Calculated properties

compound; space group; case; theory; remark; result; lab value
ferroelectric orthorhombic HfO2; -; complex of hydrogen in an interstitial position and yttrium on the hafnium site, charge -1, spin 1/2, about C1 symmetry, nucleus: O with 4 Hf at 2.10 to 2.27 Å and 1 H at 2.29 Å, 2.29 Å from the atom with the most spin; r2SCAN on HSE06 geometries; "this charge is never the stable one; the electron may be partly the host's own"; "quadrupole coupling eQVzz/h of ¹⁷O -1.35 MHz; net spin on the atom (in its Voronoi cell) 0.038 electrons"; -
amorphous In-Ga-Zn oxide (In:Ga:Zn = 10:1:1); -; "In atom (neighbours O at 2.15, 2.18, 2.20 and 2.33 Å; H at 1.74 Å; nearest metal Zn at 3.33 Å; 1.74 Å from the defect) at interstitial H (charge -1; as H on metal; nearest metals In at 1.7 Å, Zn at 2.2 Å, Ga at 3.0 Å, In at 3.1 Å and In at 3.5 Å)"; r2SCAN; "such values missed their lab check, which had only other elements; a learned potential made the glass; usually not the lowest form at this charge; includes a lasting rearrangement of the glass"; "quadrupole coupling C_Q of ¹¹⁵In -309 MHz; field-gradient asymmetry η 0.35"; -
bixbyite In2O3; Ia-3; Zn on In's site next to interstitial F, charge -1, spin 1/2, on the In site with 6 O at a mean 2.18 Å, about C1 symmetry, nucleus: In with 6 O at 2.11 to 2.24 Å, 3.53 Å from the atom with the most spin; PBEsol on HSE06 geometries; -; "quadrupole coupling eQVzz/h of ¹¹⁵In 120 MHz; net spin on the atom (in its Voronoi cell) -0.001 electrons"; -
reaction Ir(hfac)(CO)2* → Ir(CO)2* + hfac* on Ir(111) precovered with 6.2 CH3 per nm²; -; 1.61 nm² cell, hfac: hexafluoroacetylacetonate; rev-vdW-DF2; the barrier may be too high, as the path starts above the reactants' lowest state; "Ir-O distance in the transition state (breaking bond) 2.68 Å; magnitude of the transition state's imaginary frequency (rigid slab) 46 cm-1; net Bader charge on the adsorbate in the transition state -0.66 e; zero-point correction to the forward barrier -0.05 eV"; -
hydroxylated (101) face of α-cristobalite SiO2 with 4.9 OH nm⁻² present as single silanols; -; "band of the Si-O stretch of OH bonded to Si (mixed with the motion of the slab's own bonds; bend of OH bonded to Si; the higher in wavenumber of 2 such; 2 modes per cell) at the reacting site before the step O-MoCl4* + SiH4 → O-MoHCl3* + SiH3Cl (earlier: MoCl5 binds at O-H and loses Cl as HCl), 1.6 nm² cell"; PBEsol; such values missed their lab check in r2SCAN+rVV10; harmonic wavenumber (intensity-weighted mean) 955 cm-1; -
Ni3Al; Pm-3m, no. 221; L12 structure; r2SCAN; -; lattice constant a 3.524 Å; a = 3.57 Å (property table)
θ-Al2O3; C2/m, no. 12; complex of silicon on the aluminum site and silicon on the aluminum site, charge -2, Cs symmetry, local vibrational mode: the only one, mainly a stretch of O-Si; r2SCAN; may lie within the host's longitudinal optical band; "share of the mode's kinetic energy (on an O 1.63 Å from the defect's Si) 0.52; share of the mode's kinetic energy (on the defect's Si with the shorter distance to its nearest O) 0.16"; -
amorphous InZnO_x (In/Zn = 5/1); -; "In atom (bonded to 5 O; 2.75 Å from the defect) at interstitial H (charge +1; as a hydroxyl; nearest metals In at 2.6 Å, In at 2.8 Å, In at 2.9 Å, In at 2.9 Å and In at 3.1 Å)"; r2SCAN; "not checked against measurements; a learned potential made the glass; without the cell's charged background, about 0.2 eV higher per unit of positive charge; with the core hole its sign may differ"; "initial-state In 1s binding-energy shift (relative to its element's mean in the defect-free film) 0.33 eV; initial-state In 1s binding-energy shift (relative to the same atom without the defect) 0.28 eV"; -
polar Pca2₁ phase of HfO2 with 6.25 cat.% Gd and compensating vacancies on 1.56% of O sites; -; (111) film at -1% biaxial strain, one quasi-random Hf30Gd2O63 cell, uniform polarization reversal with the polar and spacer layers swapping roles; LDA; "the same calculation in r2SCAN+rVV10 missed its lab check; real films switch at far lower fields"; "intrinsic coercive field from the path's steepest slope (forward) 13.2 MV/cm; intrinsic coercive field from the path's steepest slope (backward) 9.8 MV/cm"; -
gaseous Ru(vtms)(CO)4; -; name: tetracarbonyl(vinyltrimethylsilane)ruthenium; G0W0@ωB97X-D3(BJ)//ωB97X-D3(BJ); not checked against measurements; "binding energy of occupied level 1 (counted from the highest, with levels of like energy grouped) 8.0 eV; binding energy of occupied level 2 (counted from the highest, with levels of like energy grouped) 8.5 eV; binding energy of occupied level 3 (counted from the highest, with levels of like energy grouped) 9.8 eV; binding energy of occupied level 4 (counted from the highest, with levels of like energy grouped) 10.0 eV; binding energy of occupied level 5 (counted from the highest, with levels of like energy grouped) 10.2 eV; binding energy of occupied level 6 (counted from the highest, with levels of like energy grouped) 10.8 eV"; -
third transition structure of water cleaving the Si-O bond of Si(OSiH3)F2-OSiH3 (SiO2 cluster model) in aqueous solution; -; "2 further explicit waters, in pure water, associative path; at this point: H transfer"; ωB97M-V/SMD//B3LYP-D4; -; "Si-O Wiberg bond order (bond to the leaving group) 0.46; intrinsic atomic orbital charge on the central Si 1.97 e; intrinsic atomic orbital charge on the leaving O -0.92 e"; -
Al(CH3)3 on CH3-precovered Mo(321) (7.2 CH3/nm²); -; 1.11 nm² cell; r2SCAN+rVV10//rev-vdW-DF2; "the same calculation in rev-vdW-DF2 missed its lab check on clean surfaces; it may split as it lands; the search may have missed a lower arrangement of the layer"; adsorption energy (negative if bound) -0.70 eV; -
additional C atom in a-Ti42C17N41; -; mean over cells; r2SCAN on a learned potential's geometries; "an unconverged hop may be higher; one hop may have a higher saddle; exchange with the host's own atoms wasn't searched, and may be easier; a learned potential made the glass"; mean hop length along the easiest endless path 1.0 Å; -
H transfer from adsorbed SiHBr3 to the Si/Ti-terminated C54-TiSi2(131) surface (unit cell with a < b < c) to give SiBr3* and H*; -; -; harmonic transition-state theory on optB88-vdW//rev-vdW-DF2; "the same calculation in rev-vdW-DF2 missed its lab check on barriers; it probably has a faster way to split"; "log10 of the forward rate constant in s⁻¹ (200 °C) 12.8; log10 of the forward rate constant in s⁻¹ (300 °C) 12.9; log10 of the forward rate constant in s⁻¹ (400 °C) 12.9; log10 of the backward rate constant in s⁻¹ (300 °C, per site at unit coverages) 0.6; log10 of the reaction probability per collision from the gas (300 °C) 0.0"; -
chlorine incorporated in place of oxygen in the amorphous InGaZnO4 network; -; mean over sites; HSE06 (relaxed in HSE06); "a learned potential made the glass; not checked against measurements; some of the neutral vacancies are shallow in r2SCAN, and may ionise in a larger cell"; Fermi level, counted upwards from the conduction band minimum, at which the ion takes two electrons and parts into a neutral O vacancy and a distant ion (charge +1) 0.39 eV; -
zincblende GaP; F-43m, no. 216; complex of hydrogen in an interstitial position and nitrogen on the phosphorus site, charge +1, atom: N with 1 H at 1.03 Å and 3 Ga at 2.06 Å, part of the defect; HSE06 ΔSCF on r2SCAN geometries; "such values missed their lab check; one k-point can split like atoms by about 0.3 eV"; core-level N 1s binding-energy shift (relative to N on P's site at charge 0) 0.89 eV; -
thermal ALD of CuAl2 on Al-terminated θ-CuAl2(001) from Cu(hfac)(cod), then Al(C2H5)3; -; doses: 10 Pa for 2 s then 100 Pa for 10 s, with 5 s purges, cod: 1,5-cyclooctadiene, hfac: hexafluoroacetylacetonate; a mean-field microkinetic model on rev-vdW-DF2 (worse than guessing on published processes); "this model missed its lab check; the precursor already loosens a ligand as it lands; the model has no sink for the precursor's carbon, so any that stays limits growth; saturation is unsure, as dense layers rebuild the surface; no growth of CuAl2, with solid C favoured; that may be false, as this functional puts deposition too far uphill"; "net Al growth per cycle (100 °C) 0.00 atoms/nm²; net Cu growth per cycle (100 °C) 0.00 atoms/nm²; net Al growth per cycle (200 °C) 0.00 atoms/nm²; net Cu growth per cycle (200 °C) 0.00 atoms/nm²"; -
dissociation of adsorbed Ta(CH3)3(NH)Cl2 to adsorbed Ta(CH3)3Cl2 and NH on N-terminated ε-TaN(10-11); -; -; RPBE//rev-vdW-DF2; this method puts whole depositions too far uphill; reaction energy (each species adsorbed separately) -1.29 eV; -
PtAl2; Fm-3m, no. 225; fluorite-type structure, under a constant hydrostatic tension of 2 GPa, in tension along [111], other stresses relaxed, stress and strain counted from the hydrostatic state; r2SCAN; past the first instability in r2SCAN; "true tensile stress (at 17.5% tensile strain) 14.6 GPa; true tensile stress (at 20% tensile strain) 15.3 GPa; true tensile stress (at 22.5% tensile strain) 15.8 GPa; true tensile stress (at 25% tensile strain) 16.4 GPa; true tensile stress (at 27.5% tensile strain) 16.8 GPa; true tensile stress (at 30% tensile strain) 16.8 GPa"; -
wurtzite ZnS doped with 4.17% Mg on the cation sites; -; stress-free, one quasi-random Zn46Mg2S48 cell, single domain; PBEsol; not checked against measurements; "piezoelectric constant d33 2.2 pm/V; piezoelectric constant d31 -1.4 pm/V; piezoelectric constant d15 -3.9 pm/V; piezoelectric constant d33,f of a clamped film (along c) 1.33 pm/V"; -
wurtzite AlN; P6_3mc, no. 186; complex of zirconium on the aluminum site and magnesium on the aluminum site, charge +1, spin 1/2, about Cs symmetry; DD-PBE0 on HSE06 geometries; -; "net spin on all the Al atoms -0.01 electrons; net spin on all the Mg atoms 0.03 electrons; net spin on all the N atoms 0.98 electrons; net spin on all the Zr atoms 0.00 electrons"; -
non-crystalline In–Ga–Zn oxide with [In]:[Ga]:[Zn] = 2:1:2; -; "Zn atom (with a share of the trapped electrons; neighbours O at 1.91, 2.03, 2.18 and 2.34 Å; nearest metal Zn at 2.44 Å; 2.59 Å from the defect) at interstitial H (charge -1; as a hydroxyl; nearest metals Zn at 2.6 Å, In at 2.6 Å, In at 2.9 Å, In at 2.9 Å and In at 3.0 Å)"; r2SCAN ΔSCF; "not checked against measurements; a learned potential made the glass; it may ionize in a larger cell; metals trap two of the electrons, and in HSE06 such forms are almost never as stable as charge +1; without the cell's charged background, about 0.2 eV higher per unit of positive charge"; core-level Zn 2p binding-energy shift (relative to its element's mean in the defect-free film) -0.64 eV; -
the second transition state in the aqueous cleavage of the Ge-O bond of Ge(GeH3)3-OH (a cluster model of germanium) by OH⁻; -; "3 further explicit waters, etchant at 1 mol/L, associative path; at this point: Ge-O breaks and H transfer"; ωB97M-V/SMD//B3LYP-D4; -; "Ge-O Wiberg bond order (bond to the leaving group) 0.09; intrinsic atomic orbital charge on the central Ge 0.46 e; intrinsic atomic orbital charge on the leaving O -0.84 e"; -
beta-Ga2O3; C2/m, no. 12; complex of indium on the gallium site and calcium on the gallium site, charge 0, spin 1/2, on the Ga site with 6 O at a mean 2.00 Å and the Ga site with 6 O at a mean 2.00 Å, about C1 symmetry, nucleus: O with 3 Ga at 1.84 to 1.97 Å, 2.79 Å from the atom with the most spin; HSE06; -; "principal ¹⁷O hyperfine value (smallest in size) -2.16 MHz; principal ¹⁷O hyperfine value (middle in size) -2.43 MHz; principal ¹⁷O hyperfine value (largest in size) -34.6 MHz; core-polarization part of the isotropic ¹⁷O hyperfine coupling 8.93 MHz"; -